Simulation summary

optB88-vdW run on As (arsenic) (Pm-3m, #221) finished: DOS(EF) = 0.466 states/eV per atom, elastic constant C44 = 25.56 GPa
RPBE+SOC run on GeSb (germanium antimonide) (Fm-3m, #225), +3% (001) biaxial strain, out-of-plane dimension fixed (remark: doubtful) finished: DOS(EF) = 0.570 states/eV per atom
r2SCAN meta-GGA run on CoPd2Fe (P4/mmm) finished: DOS(EF) = 0.448 states/eV per atom, mean Fermi speed = 5.454 10⁵ m/s, spin polarization near the Fermi level = -44.16 %, maximum atom-resolved spin moment = 3.376 μ_B
DFT (PBEsol) run on MoN (molybdenum mononitride) (P6_3/mmc, #194) finished: DOS(EF) = 0.364 states/eV per atom
vdW-DF2 run on YSe (yttrium monoselenide) (Fm-3m, #225), fixed YS cell finished: DOS(EF) = 0.492 states/eV per atom, mean Fermi speed = 8.619 10⁵ m/s
DFT (PBEsol) run on Ti6BSi2 (P-62m, #189) finished: DOS(EF) = 0.609 states/eV per atom
DFT (PBEsol) run on A15 Mo3Ge (Pm-3n) finished: DOS(EF) = 0.407 states/eV per atom
r2SCAN meta-GGA run on Au4PbSnP4 (Amm2), -1.5% biaxial strain in the (001) plane (remark: doubtful) finished: DOS(EF) = 0.308 states/eV per atom
DFT (PBE) run on Pb2SnNbO6 (P4/mmm, #123), 9 GPa finished: DOS(EF) = 0.419 states/eV per atom
PW91+SOC run on rock-salt chromium nitride (Fm-3m, #225) (remark: not the ground state) finished: DOS(EF) = 1.541 states/eV per atom, mean Fermi speed = 1.870 10⁵ m/s, maximum atom-resolved spin moment = 2.233 μ_B [expt.: ordered moment 2.4 μB (for Cr, in the orthorhombic phase below the Néel point, by neutron diffraction)]
DFT (PBEsol) run on ScNbC2 (R-3m, #166) finished: DOS(EF) = 0.158 states/eV per atom, mean Fermi speed = 5.493 10⁵ m/s
optB86b-vdW run on rock-salt vanadium carbide finished: DOS(EF) = 0.568 states/eV per atom, mean Fermi speed = 4.629 10⁵ m/s